[LDA] Ta3CrTe4Se4, 2D sheet (remark: not the ground state): work function φ = 5.0 eV
[PET-OMAD-S+D3(BJ) (machine-learned potential)] AlIn3Sb4 (space group P-43m): transverse acoustic velocity vT in polycrystalline form = 1.982 km s⁻¹, Debye characteristic temperature from elastic data = 207.9 K
[r2SCAN] IrNiGeSi (space group Pmc21), (010) surface, 17.8 Å film (remark: doubtful: it includes the strain energy of another functional's geometry): surface energy γ = 2.6 J m⁻²
[PBEsol] InAlAsSb (space group R3m), (11-20) surface, 4.4 Å film (remark: doubtful: it includes the strain energy of another functional's geometry): surface energy γ = 0.5 J m⁻²
[PET-OMAD-S+D3(BJ) (machine-learned potential)] Hg3B2O6 (space group R-3c): atomic volume = 13 Å3/atom; vs experiment: volume = 13.55 Å³/atom (293 K, diffraction)
[LDA] ScCu2InO4 (space group P-3m1), scandium-site zirconium (Zr(Sc)), 1/4 substitution: lattice parameter a = 3.246 Å, cell length c = 11.37 Å, mean distance between the dopant and its 6 nearest neighbours = 2.106 Å, volumetric strain based on volume per atom = 1.781 %
[r2SCAN+SOC] body-centered tetragonal indium metal: mean density of states in a window of roughly ±0.2 eV centred on EF = 0.414 states/eV per atom, average vF = 15.66 10⁵ m/s
[PBE] CuPt-ordered InGaSb2 (space group R3m), (11-20) surface, 6.7 Å film: E_vac − E_VBM = 4.5 eV